| Crystal | Symmetry | Case | Functional | Remark | Result | measured |
|---|---|---|---|---|---|---|
| AuGaTe2 | I-42d | +2.4% uniaxial strain along [110] | MACE-MPA-0 (machine-learned potential) | - | mean atomic volume 31.4 Å³/atom | - |
| triclinic Mg4Si3GeN8 | P1 | [010] axis strained uniaxially by +1.2% | PBEsol | - | εs 9.0 | - |
| Na2BiInTe4 | P2/m | - | PBEsol | - | mean atomic volume 30.9 Å³/atom | - |
| InBiCl6 | P312 | - | rVV10 | - | heat of formation -1.22 eV/atom | - |
| tetragonal Ga2AlNP2 | I-4m2 | uniaxially strained by +3% along [001], zero transverse strain | MS-PBEl | - | calculated min. direct gap 0.657 eV | - |
| tetragonal AuLi4 | I4/mmm | - | MS-B86bl | - | mean atomic volume 17.5 Å³/atom | - |
| monoclinic SrPbHgO2ICl | Cm | - | mBJ | doubtful | harmonic mean of the directional hole effective masses 1.173 mₑ | - |
| trigonal Al4N2PAs | P3m1 | - | PET-OMat-S (machine-learned potential) | - | mean atomic volume 15.6 Å³/atom | - |
| rhombohedral Ta2W3Mo2 | R-3m | - | EAM (force field) | - | shear modulus (VRH average) 116.6 GPa; Hill-averaged Young's modulus 303.8 GPa; elastic stiffness coefficient c11 416.6 GPa; elastic stiffness coefficient c12 181.5 GPa; elastic stiffness coefficient c13 173.5 GPa; elastic stiffness coefficient c33 419.9 GPa | - |
| In2AlAsSb2 | P3m1 | +2% biaxial strain in the (0001) plane | N12 | - | calculated VBM–CBM gap 0.00 eV | - |
| cubic Be4S3O | P-43m | - | MACE-MPA-0 (machine-learned potential) | - | mean atomic volume 12.3 Å³/atom | - |
| orthorhombic Cu5Ga | Cmmm | (001) plane strained biaxially by +1% | r2SCAN | - | cell parameter a 3.695 angstrom; b 10.79 angstrom; c 3.614 angstrom; ρ 8.931 g cm⁻³; average nearest-neighbour interatomic distance 2.538 angstrom; minimum first-shell distance around Cu 2.527 angstrom | - |
| delafossite PdCoO2 | R-3m | +1.5% uniaxial strain along [0001] | r2SCAN | doubtful: two programs disagree under PBEsol | Drude plasma energy ħω_p along the c axis 0.273 eV; ρλ product along [001] 4111 10⁻¹⁶ Ω m² | PdCoO2 (R-3m): plasma energy 0.285 eV (along c, at room temperature, from a fit to reflectance spectra, on a single crystal) |
| rhombohedral PbCaS2 | R-3m | - | PBEsol+D3 | - | harmonic mean of the directional hole effective masses 0.299 mₑ | - |
| monoclinic Ca2MgN2 | Cc | - | PBEsol | - | ω_max(Γ) of the simulation cell 489.9 cm-1; mixing enthalpy with respect to R-3c Ca3N2 and R-3c Mg3N2 46.66 meV per atom | - |
| monoclinic In2CuAg | Pm | - | HSE06 | - | mean atomic volume 19.8 Å³/atom | - |
| Au3PtGa4 | P4/mmm | - | HSE06 | - | mean atomic volume 16.7 Å³/atom | - |
| tetragonal Na2HgSiS4 | I-42m | [110] axis strained uniaxially by -4.5% | HSE06 | - | calculated min. direct gap 2.798 eV; strain energy 10.63 meV per atom; axial stress under uniaxial loading (tensile positive) -3.130 GPa | - |
| Sr2AlO3H | I4mm | - | AM05 | - | one-third of the trace of the high-frequency dielectric tensor 3.856; n∞ (orientational average) 1.964; extraordinary minus ordinary refractive index 0.024 | - |
| tetragonal silicon disulfide | I-42d | [110] axis strained uniaxially by +2.25% | HSE06 | - | calculated min. direct gap 4.417 eV | - |
| orthorhombic Nb6MoW3 | Amm2 | - | r2SCAN | - | avg. distance from W to its 8 NNs 2.791 angstrom | - |
| orthorhombic AuCNS | Pnnm | - | HISS | - | calculated VBM–CBM gap 2.76 eV | - |
| orthorhombic SrEuIr4Ge4 | Cmmm | - | HSE06 | - | electronic DOS in a window of about ±0.4 eV centered on the Fermi energy 0.231 states/eV per atom; spin polarization ratio near the Fermi energy 7.83 %; largest atomic spin magnetic moment 6.942 μB | - |
| orthorhombic Sc5Ga3N8 | Immm | - | PET-OMAD-S (machine-learned potential) | - | mean atomic volume 10.6 Å³/atom | - |